DFT results

Ca3Pd4In2 (C2/m); r²SCAN; spectral extent of optical hyperbolicity: 0.00 eV; mean interband ε″ (800–2500 nm): 26
MnIBr4 (C2/c); r2SCAN+U+rVV10; 3d-projected local density of states at the Fermi level per eV per manganese atom: 0.31; 5p-projected local density of states at the Fermi level per eV per iodine atom: 0.53; 4p-projected local density of states at the Fermi level per eV per bromine atom: 0.35
AuAlS2 (C2/c); r2SCAN+rVV10; electron effective mass in a direction tilted 19 degrees from the a axis: 0.55 m_0; electron effective mass in a direction tilted 19 degrees from the perpendicular to the ab plane: 0.80 m_0; me* along b: 1.6 m_0
Li3CeY2Se6 (C2/m); r²SCAN; onset of opposite-spin states below the top of the valence band: 1.28 eV; E_CBM(opposite spin) − E_CBM: 0.07 eV
NZP-type cesium zirconium phosphate; r²SCAN; splitting of the top two valence bands: 0.00 eV
Sr6RhCu (P-31c); r²SCAN; average Bader volume of Sr: 35.6 Å³; average Bader volume of Rh: 68.0 Å³; average Bader volume of Cu: 60.7 Å³
RbV3Sb5 (P6/mmm); r2SCAN+rVV10; real part ε1 of the complex permittivity for 633 nm light: 8.2; dielectric loss factor ε″ at 633 nm wavelength: 12
BaSrZn2Ge2 (P-3m1); r²SCAN; modulus of rigidity: 37.0 GPa; Young's modulus (Y): 88.5 GPa; Poisson coefficient: 0.20; mass per unit volume: 5.34 g/cm^3; inverse volume compressibility: 47.7 GPa; elastic anisotropy index Aᵁ: 0.32
La2OBr3 (C2/m); HSE06; calculated Eg: 1.48 eV
YCo2Rh2B4 (P4_2mc); r²SCAN; V/N: 10.8 Å^3/atom
YFe6Ge6 (Cmcm); r²SCAN (remark: metallic, and in good metals electrons carry most of the heat); ratio of bulk to shear moduli (K/G): 1.58; compressional wave velocity: 5.55 km s⁻¹; S-wave velocity VS: 3.26 km s⁻¹; Debye sound velocity vD: 3.61 km s⁻¹; ΘD: 443 K; minimum lattice contribution to the thermal conductivity: 1.1 W m⁻¹ K⁻¹ [measured: Debye temperature = 486 K (calorimetric, T³ term of the heat capacity)]
AcWO4 (C2/c); r2SCAN+U; average Bader volume of Ac: 21.0 Å³; average Bader volume of W: 10.8 Å³; average Bader volume of O: 14.0 Å³